Computed values

Within PBEsol, Mn4FeRu3Ni4Ga4 in P-43m, cubic is found to have a bulk modulus K of 210 GPa.

Zn at the Ga position (site 1 of 3) in GaAlAsSb in Cm, monoclinic (1 in 9) was studied in HSE06, where its calculated energy of the lowest unoccupied state relative to the highest occupied state equals 0.000 eV.

Within r²SCAN+D4+SOC, rock-salt lutetium monoselenide in Fm-3m, cubic is found to have a mean density of states in a window of roughly ±0.4 eV centred on E_F of 0.424 states/eV per atom.

Ba3Cu4P4 in P-3m1 was studied in SCAN+rVV10, where its mean density of states in a window of roughly ±0.4 eV centred on E_F equals 0.402 states/eV per atom.

Within PBEsol, a neutral As-on-Nb antisite (site 2 of 5) in Nb8AsP7 in Cmm2, orthorhombic (32-atom cell) is found to have a mean density of states in a window of roughly ±0.4 eV centred on E_F of 0.361 states/eV per atom.

The (11-20) surface of HfZrTi2N4 in R-3m (7.8 Å film) was studied in TM (remark: doubtful: it includes the strain energy of another functional's geometry), where its E_surf equals 3.09 J m-2.

A neutral missing Mg atom (site 3 of 3) in Mg6VFeO8 in P4/mmm, tetragonal (32-atom cell, from the pure elements) was studied in BLYP (remark: doubtful: it includes the strain energy of another functional's geometry), where its formation energy E_f equals 1.89 eV.

Within PBEsol, a neutral Al-on-As antisite (site 1 of 3) in Al7P2As3Sb2 in R3m, rhombohedral (56-atom cell) is found to have a calculated energy of the lowest unoccupied state relative to the highest occupied state of 0.000 eV.

Within PBEsol, a neutral Pt vacancy (site 2 of 2) in CrPt4 in C2/m (30-atom cell) is found to have a mean radial displacement of the defect's first coordination shell (positive outward) of -0.052 Å and a greatest distance moved by any host atom of 0.098 Å.

Within PBEsol+SOC, VPt7 in I4/mmm is found to have a mean density of states in a window of roughly ±0.2 eV centred on E_F of 1.196 states/eV per atom, a maximum site-projected spin moment of 0.661 μB and a largest single-atom μ_orb (magnitude) of 0.042 μB.

Within r2SCAN, Fe at the Co position in YCo3Cu2 in P6/mmm, hexagonal (1 in 18) is found to have a mean density of states in a window of roughly ±0.4 eV centred on E_F of 0.663 states/eV per atom, a spin polarization near E_F of -44.16 %, a total magnetization of the cell of 26.88 μB and a maximum site-projected spin moment of 2.915 μB.

Within HISS+SOC, a neutral missing Sn atom (next to 6 S) in a sheet of Sn4TeS7 (36-atom cell) is found to have a calculated largest energy gap near the Fermi level of 1.597 eV and a calculated energy of the lowest unoccupied state relative to the highest occupied state of 1.597 eV.

Within HSE06+D3(BJ), neutral interstitial F in KSnFBr2 in P2_1/m, monoclinic (30-atom cell) is found to have a calculated largest energy gap near the Fermi level of 2.601 eV, a calculated energy of the lowest unoccupied state relative to the highest occupied state of 0.837 eV, a total magnetization of the cell of 1 μB and a maximum site-projected spin moment of 0.135 μB.

Within MACE-MPA-0 (machine-learned potential), a neutral missing Ba atom in barium cuprate in P3_121, trigonal (36-atom cell, from the pure elements) is found to have a formation energy E_f of 5.68 eV.

A neutral O interstitial defect in Mg5Zn2In in Fmmm, orthorhombic (32-atom cell, from the pure elements) was studied in HSE06 (remark: doubtful: it includes the strain energy of another functional's geometry), where its formation energy E_f equals -4.14 eV.

As measured, Mg2Mo3O8 (P63mc) has a = 5.763, c = 9.877 Å (293 K, diffraction). Within PBEsol, Mg2Mo3O8 in P6_3mc, hexagonal (remark: doubtful: the cell's symmetry or starting geometry may have kept it from a lower structure) is found to have a unit-cell edge length a of 5.741 Å and a c-axis length of 10.34 Å.